Simulation summary

Crystal, Space group, Functional, High-frequency dielectric constant ε∞ (r2SCAN), observed
Zn2CdMg2S5, I-4m2, DFT-r2SCAN, 4.70, -
CaC2O4, Pmna, DFT-r2SCAN, 2.22, -
AlZn2O2N, Cmc21, DFT-r2SCAN, 4.13, -
Al2Cu2TeSe3, C2, DFT-r2SCAN, 7.43, -
SbB3O6, C2, DFT-r2SCAN, 3.32, -
AgC4N3, Ima2, DFT-r2SCAN, 3.39, -
Ga2Ag2SeS3, C2, DFT-r2SCAN, 6.58, -
NdTaO4, C2/c, DFT-r2SCAN, 4.29, "electronic permittivity 4.57 (M-type fergusonite, I2/a, ceramic, 300 K, infrared reflectivity fit)"
MgPb3K8Cl16, C2/m, DFT-r2SCAN, 2.80, -
Rb2AgVS4, Fddd, DFT-r2SCAN, 4.28, -
GaCuSr2O3S, P4/nmm, DFT-r2SCAN, 4.89, -
ordered ZnTe0.8Se0.2, I-4, DFT-r2SCAN, 7.58, -
Cu3TaTeSe2S, Cm, DFT-r2SCAN, 7.31, -
CuPt-ordered Ga0.5Al0.5As, R3m, DFT-r2SCAN, 9.80, -
TaLaO4, Cmc21, DFT-r2SCAN, 4.69, "TaLaO4 (monoclinic P21/c): electronic permittivity 4.63 (ceramic, 300 K, infrared reflectivity fit)"
orthorhombic Bi2SiO5, Cmc21, DFT-r2SCAN, 4.55, -
rock salt SrO, Fm-3m, DFT-r2SCAN, 3.52, electronic permittivity 3.46 (rocksalt)
Al10Ge2O19, P1, DFT-r2SCAN, 2.76, -
Ti8GeO3(CO3)15, P1, DFT-r2SCAN, 3.82, -
TiNdLiO4, P4/nmm, DFT-r2SCAN, 4.51, -
Sc2Cu2Sr3O5S2, I4/mmm, DFT-r2SCAN, 5.08, -
In2Ca2O5, Ima2, DFT-r2SCAN, 3.91, -
ordered Mg0.25Cd0.75S, P-43m, DFT-r2SCAN, 4.94, -
RbPbBr3, Pnma, DFT-r2SCAN, 3.82, -
LiGa3As2Te2, P-4m2, DFT-r2SCAN, 8.75, -
CaHfB2O6, R-3, DFT-r2SCAN, 3.19, -
Mg2GaPN4, Pmn21, DFT-r2SCAN, 4.34, -
SnHf3Sr4O12, P-1, DFT-r2SCAN, 4.01, -
Mg4TiN4, P-1, DFT-r2SCAN, 5.37, -
SnHfO4, P2/c, DFT-r2SCAN, 4.22, -
tetragonal perovskite TiBaO3, -, DFT-r2SCAN, 5.45, "electronic permittivity 5.3 (tetragonal perovskite, single crystal, ellipsometry)"
Ag8Ge4TeSe4S7, P1, DFT-r2SCAN, 8.12, -